PET-OMat-S (machine-learned potential) gives Pb3Sn2HgS6 in P4mm (at 0.5 GPa) a cell volume per atom of 25.4 Å^3/atom.
DFT (PBE) gives SiTi in No. 65 a cell volume per atom of 14.6 Å^3/atom.
DFT (PBEsol) gives beta-N₄Si₃ in No. 176 (started as P63/m) a relative energy vs. the I4̄3d polymorph of -84.06 meV per atom.
SCAN predicts that a sheet of ordered WTe₀.₇₅S₁.₂₅ (-1.5% biaxial strain in its plane) has a calculated energy band gap of 0.00 eV.
DFT (PBEsol) gives Cu₂NiZn in No. 123 (+3% uniaxial strain along [001]) a cell volume per atom of 11.5 Å^3/atom. In the lab, unstrained Cu2NiZn (P4/mmm) shows a volume of 12.01 Å³/atom (diffraction).
DFT (PBEsol) predicts that Ge₂Ni₂Pt₄Si in No. 38 has a density of states within about 0.2 eV of the Fermi energy of 0.240 states/eV per atom.
r2SCAN meta-GGA gives In5B2N7 in R3m a calculated density of 6.362 g/cm3, an average nearest-neighbor distance ⟨dNN⟩ of 1.900 Å, a unit-cell parameter a of 3.316 Å, a c of 57.05 Å and an average distance from the In site to its 4 nearest neighbors of 2.115 Å.
DFT (PBEsol) gives AgAl₁₂NiRh₂ in No. 139 (at 2 GPa) a unit-cell parameter a of 3.972 Å, a c of 29.87 Å, a calculated density of 4.904 g/cm3, an average nearest-neighbor distance ⟨dNN⟩ of 2.654 Å, a shortest Ag–neighbor distance in the first coordination shell of 2.649 Å and a largest Ag–ligand distance in the first coordination shell of 2.809 Å.
DFT (PBE) predicts that FeNi₂Pt in No. 160 has a net magnetic moment μ of 1.07 μB per atom.
DFT (PBE) gives SrPbZr2O6 in I4mm a calculated density of 6.423 g/cm3, an average nearest-neighbor distance ⟨dNN⟩ of 2.165 Å, a unit-cell parameter a of 5.888 Å, a c of 8.549 Å and an average distance from the Zr site to its 5 nearest neighbors of 2.079 Å.
PBE+U predicts that FeO₆OsSr₂ in No. 139 has an E_form of -2.33 eV per atom.
r2SCAN+rVV10 gives SnSi5 in P21/m (-1% biaxial strain in the (001) plane) (remark: doubtful: the gap is so narrow that the bands may be inverted) an average electron effective mass of 0.25 mₑ.